Formula & Symmetry & Case & experiment & Theory & Remark & Result \\
\hline
ReSi & P213 & - & volume = 13.61 Å³/atom (diffraction) & DFT (r2SCAN) & - & volume per atom 13.5 Å3/atom \\
Y2GeP & No. 63 & - & - & hybrid DFT (HSE06) & - & calculated band gap Eg 0.00 eV \\
BiGa2S4 (100) & No. 126 & - & - & band alignment in G0W0 (on r2SCAN's bands) & - & IP (G0W0, most stable surface) 7.55 eV; depth of the G0W0 quasiparticle conduction band edge below the vacuum level 3.89 eV \\
NbNiSi & Pnma & (210) surface & - & BEEF-vdW, on RPBE's structures & - & O adsorption energy (BEEF-vdW) -1.39 eV; C adsorption energy (BEEF-vdW) 1.92 eV; BEEF-vdW adsorption energy difference (C minus O) 3.31 eV \\
BaSrHfZrO6 (210) & No. 216 & - & - & DFT (r2SCAN) & - & surface energy per unit area 1.47 J/m² \\
Y2HfO5 & No. 63 & - & - & DFT (r2SCAN) & - & calculated density 5.84 g/cm3; E_compound − E_competing phases 50 meV/atom; E_coh 7.43 eV atom⁻¹ \\
Ca2InSn & Amm2 & interstitial H & - & DFT (r2SCAN) & - & binding energy of an extra hydrogen atom to the host lattice 0.11 eV; relaxation volume of one H interstitial 0.6 Å³; ΔM_tot of the cell on adding one H atom 0.00 μB \\
NbPt & No. 51 & - & - & DFT (r2SCAN) & - & volume per atom 16.3 Å3/atom \\
Nd2PtGe3 & Pmm2 & - & - & DFT (r2SCAN) & - & average energy of a set of vacancies 1.12 eV \\
Zr2V2C3 & No. 12 & compare: mixture & - & RPBE against the same mixture relaxed again & - & ΔE_RPBE vs. competing-phase mixture -7 meV/atom \\
NbO(PO4) & P4/n & - & - & DFT (r2SCAN) & - & calculated density 4.00 g/cm3; E_coh 6.12 eV atom⁻¹ \\
Ba2Cd(BO3)2 & No. 12 & - & - & hybrid DFT (HSE06) & - & calculated smallest direct gap 5.04 eV \\
HfTa3C4 & No. 13 & - & - & DFT (r2SCAN) & - & magnetic moment 0.00 μB/atom \\
Zr5Ge3 (10-12) & No. 193 & - & - & DFT-PBEsol & - & surface energy per unit area 1.90 J/m² \\
Ca2Co2O5 & Pbcm & - & - & r2SCAN+U & - & shear modulus G 57 GPa; E-modulus 148 GPa \\
YTaC2 & No. 62 & - & - & DFT (r2SCAN) & - & bulk elastic modulus 187 GPa \\
PrAg8Al4 & No. 139 & - & - & DFT (r2SCAN) & - & bulk elastic modulus 99 GPa \\
Sc5Co & C2/m & - & - & DFT (r2SCAN) & - & average energy of a set of vacancies 1.70 eV \\
Ba3CaTi4O12 & No. 107 & - & - & hybrid DFT (HSE06) & - & calculated band gap Eg 3.45 eV \\
Ruddlesden–Popper Sr3Ti2O7 & - & - & - & r2SCAN+U & - & calculated smallest direct gap 2.81 eV \\
BaAu3In3 & Pmmn & (100) surface & - & DFT (r2SCAN) & - & surface energy per unit area 0.73 J/m² \\
Cu2CdSnTe3S & Cm & - & - & the study of doping limits (r2SCAN+rVV10, against HSE06's band edges) & - & n-type Fermi-level pinning position below the conduction band edge 0.28 eV; p-type Fermi-level pinning energy above the valence-band maximum -0.04 eV \\
La3BiO (221) & No. 221 & - & - & r2SCAN+rVV10 & - & surface energy per unit area 0.98 J/m² \\
Cs2BaCl4 & I-42d & - & - & r2SCAN+U, at the ground state's structure & - & estimated depth of the Ce³⁺ 5d level below the conduction band edge 2.00 eV \\
Mn2Ga2Ge & No. 12 & - & - & DFT (r2SCAN) & - & volume per atom 15.8 Å3/atom \\
NiGaSn & No. 64 & - & - & DFT (r2SCAN) & - & E_form -0.15 eV atom⁻¹ \\
Y4Se5S (001) & No. 12 & - & - & r2SCAN+rVV10 & - & surface energy per unit area 0.58 J/m² \\
CaMg2As2 & P-3m1 & - & - & DFT (r2SCAN) & - & magnetic moment 0.00 μB/atom \\
GdHgCd2 & No. 63 & - & - & DFT (r2SCAN) & - & magnetic moment 0.00 μB/atom \\
orthorhombic antiperovskite Sr3SiO (100) & - & - & - & DFT (r2SCAN) & on (100), C next to Sr, H to O & r2SCAN energy of CH4 fragments coadsorbed on neighboring sites 0.53 eV \\
La2Mn2O3Se2 & No. 139 & - & - & DFT (r2SCAN) & - & calculated density 6.09 g/cm3; E_compound − E_competing phases -5 meV/atom; E_coh 5.64 eV atom⁻¹ \\
RbHf2Br9 & No. 13 & - & - & r2SCAN+rVV10 & - & calculated density 4.97 g/cm3; E_compound − E_competing phases 3 meV/atom; E_coh 3.97 eV atom⁻¹ \\